{"formula": "Sn₃Pb₃S₄Se₂", "sg": "P3m1", "case": "+2% uniaxial strain along [0001]", "xc": "N12", "remark": "doubtful: the differences between the cells may be largely numerical noise or rounding; without LO-TO splitting", "highest-frequency Γ mode without LO–TO splitting [cm^-1]": 232}
{"formula": "Na₂KAsO₄", "sg": "I-42m", "xc": "DFT-PBEsol", "single-crystal elastic constant C33 [GPa]": 41.63, "single-crystal elastic constant C44 [GPa]": 25.20, "Poisson's ratio (Voigt–Reuss–Hill average)": 0.296, "polycrystalline longitudinal elastic wave velocity vl [km s⁻¹]": 4.820, "isotropic aggregate VS [km s⁻¹]": 2.596, "Debye temperature derived from elastic moduli [K]": 349.2}
{"formula": "NaZnSb", "sg": "F-43m", "xc": "DFT-PBEsol", "arithmetic mean of the Voigt and Reuss shear moduli [GPa]": 14.69, "E_Hill [GPa]": 39.02, "single-crystal elastic constant C11 [GPa]": 64.79, "single-crystal elastic constant C12 [GPa]": 24.42, "single-crystal elastic constant C44 [GPa]": 11.85, "Poisson's ratio (Voigt–Reuss–Hill average)": 0.328}
{"formula": "PdMoV", "sg": "P4/nmm", "xc": "DFT-PBEsol", "lowest zone-centre optic mode frequency (negative when imaginary) [cm^-1]": 100.0}
{"formula": "Hf3TiC2N2", "sg": "P4mm", "xc": "DFT-PBEsol", "lowest zone-centre optic mode frequency (negative when imaginary) [cm^-1]": 109.8}
{"formula": "Mg₄GeTe₃S₂", "sg": "Cm", "xc": "DFT-PBEsol", "calculated minimum vertical band gap [eV]": 0.914}
{"formula": "BiSb₃Se₆", "sg": "Pm", "xc": "rVV10", "mass density [g cm⁻³]": 6.071, "average nearest-neighbor distance ⟨dNN⟩ [Å]": 2.863, "unit-cell parameter a [Å]": 7.207, "b-axis lattice constant [Å]": 4.153, "length of lattice vector c [Å]": 9.874, "conventional unit cell angle β [deg]": 104.1}
{"formula": "Al₂Fe₇", "sg": "P-3m1", "xc": "DFT (r2SCAN)", "DOS near EF (about ±0.2 eV) [states/eV per atom]": 0.495, "spin polarization near the Fermi level [%]": -40.35, "max. atomic spin moment ms [Bohr magnetons]": 2.663}
{"formula": "Co₄NbTaB₄", "sg": "Cmmm", "xc": "r2SCAN+rVV10", "DOS near EF (about ±0.4 eV) [states/eV per atom]": 0.523}
{"formula": "AgNCO", "sg": "P2₁/m", "case": "-4.5% uniaxial strain along [100]", "experiment": "unstrained AgNCO (P21/m): highest zone-centre phonon 2152 cm⁻¹ (powder, FT-IR absorption)", "xc": "HSE06+D3", "remark": "without LO-TO splitting", "highest-frequency Γ mode without LO–TO splitting [cm^-1]": 2309}
{"formula": "In₄S₂Te₃Se", "sg": "P1", "case": "+2% biaxial strain in the (010) plane", "xc": "DFT-PBEsol", "total energy per atom referenced to zero strain [meV per atom]": 2.615, "half-trace of the in-plane stress tensor (compression negative) [GPa]": 0.644}
{"formula": "HfSnSi₂O₈", "sg": "Cmmm", "xc": "DFT-PBEsol", "compression modulus [GPa]": 247}